Computed values

LiAlSn2O6 (Pmm2) was studied in rigid-ion Morse (force field) (remark: without LO-TO splitting), where its highest Γ-point phonon frequency equals 813 1/cm.
ordered In0.5Al0.5Sb (F-43m) was studied in PET-MAD-S 1.6 (machine-learned potential), where its energy difference ΔE with respect to the P-4m2 ordered configuration equals 3.965 meV atom⁻¹.
A two-dimensional crystal of ordered MoS1.5Se0.5 (both in-plane lattice constants changed by +1.2%) was studied in DFT (r2SCAN), where its nearest-neighbor distance averaged over all atoms equals 2.433 Å, its thickness t measured between outermost atomic centres equals 3.235 Å, its minimum first-shell distance around Se equals 2.535 Å and its distance from Se to its farthest first-shell neighbor equals 2.540 Å.
MnP-type PtGe was studied in SevenNet-0 (machine-learned potential), where its volume per atom equals 16.9 A^3/atom. Measurements on PtGe (Pnma) find a volume of 16.14 Å³/atom (diffraction).
Within DFT (PBEsol), cubic PbTiO3 (Pm-3m) (Pmmm initial structure) is found to have a relative energy vs. the Pm-3m polymorph of 0.00 meV atom⁻¹.
TiTa2Nb3N6 (Cm) was studied in DFT (PBEsol), where its minimum first-shell distance around Ta equals 2.079 Å and its distance from Ta to its farthest first-shell neighbor equals 2.252 Å.
InGaZnO4 (R3m) (ε_[0001] = -2.4%, uniaxial) was studied in DFT (PBEsol), where its volume per atom equals 11.6 A^3/atom.
cubic GeTe (Fm-3m) was studied in B3LYP (remark: doubtful: the step to a band edge, which was taken from another method's bands, may not hold here), where its theoretical minimum direct band gap equals 0.943 eV.
Within GFN1-xTB (tight binding), Al4P2AsSb (R3m) is found to have a volume per atom of 22.2 A^3/atom.
YAgZnP2 (P3m1) was studied in DFT (PBE), where its theoretical band-gap energy equals 0.36 eV.
Within DFT (r2SCAN), Al3AsSb2 (I-4m2) is found to have an E_f of -0.35 eV atom⁻¹.
Within PET-MAD-S 1.6 (machine-learned potential), HfV4C2N3 (R3m) (8 GPa) is found to have a volume per atom of 9.1 A^3/atom.
Within PET-MAD-S 1.6 (machine-learned potential), TiNbAlC (P-3m1) ((0001) plane strained biaxially by +1.5%) is found to have a strain energy E_s of 5.883 meV atom⁻¹ and a mean in-plane stress (negative in compression) of 4.419 GPa.
wurtzite InSb (P63mc) was studied in B3LYP (remark: doubtful: the run may have ended in a false, metastable or unconverged electronic or spin state), where its theoretical band-gap energy equals 0.48 eV. Experiment gives InSb (cubic, F-43m) a band gap of 0.18 eV (300 K).
Within DFT (r2SCAN), InTe (P-6m2) ((0001) plane strained biaxially by -1.5%) is found to have a m_e* of 0.34 m0. In experiments on unstrained InTe (tetragonal, I4/mcm), the electron mass is 0.09 m_e.
Within DFT (PBEsol), Li2S (Pn-3m) is found to have a m_e* of 0.41 m0.
Within DFT (PBEsol), K3B2Nb3O12 (P31m) ((0001) plane strained biaxially by +0.8%) (remark: doubtful) is found to have a harmonic mean of the directional hole effective masses of 1.957 m0.
Mo2Ti2CN3 (P3m1) was studied in MACE-MPA-0 (machine-learned potential), where its incompressibility equals 335 GPa.
Ga3Al4P2As5 (Cm) (-3% biaxial strain in the (010) plane, other dimensions held) was studied in DFT (PBE), where its theoretical minimum direct band gap equals 1.479 eV.
Within GW (G₀W₀@PBE), SrHF (F-43m) (+1.5% biaxial strain in (001), no Poisson relaxation) is found to have a theoretical minimum direct band gap of 7.573 eV.
Ga3PAsSb (P3m1) (on the lattice of In3PAsSb) was studied in PET-OMat-S (machine-learned potential), where its Hill shear modulus equals 23.74 GPa, its Hill-averaged Young's modulus equals 47.08 GPa, its elastic constant C11 equals 47.61 GPa, its elastic constant C12 equals 1.30 GPa, its elastic constant C13 equals -2.38 GPa and its elastic constant C33 equals 50.64 GPa.
TiTaNb2N4 (P4/mmm) (6 GPa) was studied in DFT (PBE), where its density of states N(E) averaged over approximately E_F ± 0.2 eV equals 0.454 states/eV per atom.
ordered Cd0.5Zn0.5Te (P3m1) was studied in DFT (PBE), where its theoretical band-gap energy equals 0.62 eV.
Within optB88-vdW, a sheet of SnSSe (remark: doubtful) is found to have an ionization energy of 6.89 eV.